First-principles data

DFT (LDA) predicts that cubic TiAl$_7$ (space group Fm$\bar{3}$m) ((001) in-plane biaxial strain of +2%, no out-of-plane cell relaxation) has an average DOS within approximately ±0.2 eV of the Fermi level of 0.669 states/eV per atom, a strain energy E$_s$ of 8.121 meV per atom and a mean in-plane stress σ$_∥$ (positive = tensile) of 4.084 GPa.
DFT (r2SCAN) predicts that tetragonal PdAl$_3$Bi$_3$ (space group I4mm) (remark: doubtful) has an average DOS within approximately ±0.2 eV of the Fermi level of 0.498 states/eV per atom.
rev-vdW-DF2 predicts that Ti2TaS2Se4 (space group P3m1) has an average DOS within approximately ±0.2 eV of the Fermi level of 0.423 states/eV per atom.
hybrid DFT (HSE06) predicts that tetragonal MnPtCu$_2$ (space group P4/mmm) (at a pressure of 5 GPa) has an average DOS within approximately ±0.2 eV of the Fermi level of 0.156 states/eV per atom, a spin polarisation in the vicinity of the Fermi level of -6.63 % and a highest spin moment of any atom of 4.313 μB.
HISS gives trigonal Sr$_6$IrO (space group P$\bar{3}$1m) (-0.8% [0001] uniaxial strain) an average DOS within approximately ±0.2 eV of the Fermi level of 0.556 states/eV per atom, a strain energy E$_s$ of 0.505 meV per atom and an axial stress under uniaxial loading (tensile positive) of -0.517 GPa.
r2SCAN+SOC predicts that tetragonal Nb$_2$Mn (space group I4/mmm) has an average DOS within approximately ±0.2 eV of the Fermi level of 0.479 states/eV per atom.
MS2 predicts that tetragonal ZrNi$_2$Cu (space group I4/mmm) has an average DOS within approximately ±0.2 eV of the Fermi level of 0.407 states/eV per atom and a Fermi velocity averaged over the Fermi surface of 4.538 10⁵ m/s.
hybrid DFT (HSE06) gives Ni2AlB2 (space group Cmmm) an average DOS within approximately ±0.2 eV of the Fermi level of 0.163 states/eV per atom.
Experiment gives Ti3Cu4 (I4/mmm) an ordered moment of 0.17 μB (single crystal, for Ti, 5 K, single-crystal neutron diffraction). DFT (r2SCAN) predicts that Ti3Cu4 (space group I4/mmm) has an average DOS within approximately ±0.2 eV of the Fermi level of 0.381 states/eV per atom, a spin polarisation in the vicinity of the Fermi level of -8.60 % and a highest spin moment of any atom of 0.397 μB.
OFR2 gives monoclinic Hf$_4$Co$_2$NiPt (space group Pm) (at a pressure of 20 GPa) an average DOS within approximately ±0.2 eV of the Fermi level of 0.638 states/eV per atom.
DFT (LDA) gives tetragonal Zr$_2$MnFeIr$_2$Al$_2$ (space group P$\bar{4}$m2) an average DOS within approximately ±0.2 eV of the Fermi level of 0.712 states/eV per atom, a spin polarisation in the vicinity of the Fermi level of -69.34 % and a highest spin moment of any atom of 0.829 μB.
HSE12s predicts that tetragonal MgSc$_2$Rh (space group P4/mmm) (remark: doubtful) has an average DOS within approximately ±0.2 eV of the Fermi level of 0.562 states/eV per atom and a Fermi velocity averaged over the Fermi surface of 3.670 10⁵ m/s.
DFT (PBEsol) gives tetragonal KMn$_4$As$_3$ (space group P4/mmm) an average DOS within approximately ±0.2 eV of the Fermi level of 0.577 states/eV per atom, a spin polarisation in the vicinity of the Fermi level of -17.27 % and a highest spin moment of any atom of 2.165 μB.
DFT (r2SCAN) predicts that Al4Ru5 (space group I4/mmm) (remark: doubtful) has an average DOS within approximately ±0.2 eV of the Fermi level of 0.694 states/eV per atom.
DFT (PBEsol) gives monoclinic Mn$_2$V$_2$Se$_3$S$_3$ (space group Pm) (keeping the Co$_2$V$_2$Se$_3$S$_3$ lattice) an average DOS within approximately ±0.2 eV of the Fermi level of 0.740 states/eV per atom, a spin polarisation in the vicinity of the Fermi level of -13.63 % and a highest spin moment of any atom of 2.400 μB.
DFT (r2SCAN) gives orthorhombic Zr$_2$TaVGe$_2$ (space group Immm) an average DOS within approximately ±0.2 eV of the Fermi level of 0.456 states/eV per atom, a Voigt–Reuss–Hill shear modulus of 83.76 GPa, a Young's modulus E in the Hill approximation of 213.6 GPa, a Hill-averaged Poisson ratio of 0.275, a polycrystalline longitudinal sound velocity of 5.552 km/s and a polycrystalline shear wave velocity of 3.092 km/s.
WC gives cubic Fe$_2$CoSn (space group F$\bar{4}$3m) an average DOS within approximately ±0.2 eV of the Fermi level of 0.631 states/eV per atom, a Fermi velocity averaged over the Fermi surface of 3.430 10⁵ m/s, a spin polarisation in the vicinity of the Fermi level of -12.42 % and a highest spin moment of any atom of 2.655 μB.
hybrid DFT (HSE06) predicts that tetragonal InAu$_2$Sb (space group P4/mmm) (+0.5% [100] uniaxial strain) has an average DOS within approximately ±0.2 eV of the Fermi level of 0.329 states/eV per atom and a Fermi velocity averaged over the Fermi surface of 12.11 10⁵ m/s.
hybrid DFT (HSE06) gives monoclinic molybdenum diphosphide (space group C2/m) (+1.2% [001] uniaxial strain) an average DOS within approximately ±0.2 eV of the Fermi level of 0.122 states/eV per atom, a strain energy E$_s$ of 1.865 meV per atom and an axial stress under uniaxial loading (tensile positive) of 3.870 GPa.
DFT (r2SCAN) gives Ti4C3O (space group R-3m) an average DOS within approximately ±0.2 eV of the Fermi level of 0.378 states/eV per atom.
DFT (r2SCAN) gives tetragonal ScIrPdB$_2$ (space group I$\bar{4}$m2) (keeping the ScIrCoB$_2$ lattice) an average DOS within approximately ±0.2 eV of the Fermi level of 0.282 states/eV per atom, a Voigt–Reuss–Hill shear modulus of 164.8 GPa, a Young's modulus E in the Hill approximation of 423.4 GPa, a single-crystal elastic constant C11 of 511.7 GPa, a single-crystal elastic constant C12 of 311.3 GPa and a single-crystal elastic constant C13 of 203.2 GPa.
DFT (PBEsol) predicts that orthorhombic FeZn$_5$ (space group Cmmm) has an average DOS within approximately ±0.2 eV of the Fermi level of 0.398 states/eV per atom, a spin polarisation in the vicinity of the Fermi level of -31.47 % and a highest spin moment of any atom of 1.963 μB.
DFT (r2SCAN) predicts that orthorhombic BaAg$_2$Pd (space group Cmcm) (+1.6% equibiaxial strain in (100)) has an average DOS within approximately ±0.2 eV of the Fermi level of 0.348 states/eV per atom, a strain energy E$_s$ of 1.937 meV per atom and a mean in-plane stress σ$_∥$ (positive = tensile) of 0.908 GPa.
DFT (PBEsol) gives rhombohedral Ti$_5$Si (space group R32) (at a pressure of 7.5 GPa) an average DOS within approximately ±0.2 eV of the Fermi level of 0.919 states/eV per atom.